DFT results

| Formula | Space group | System | experiment | Method | Volume [Å³/atom] |
|---|---|---|---|---|---|
| InGaScAlO6 | Cm | +0.75% biaxial strain in the (001) plane | - | GGA-PBE | 12.3 |
| pyrite-type TiO₂ | - | external pressure of 3 GPa | TiO2 (P42/mnm) at ambient pressure: volume = 10.38 Å³/atom (diffraction) | GFN1-xTB (tight binding) | 8.4 |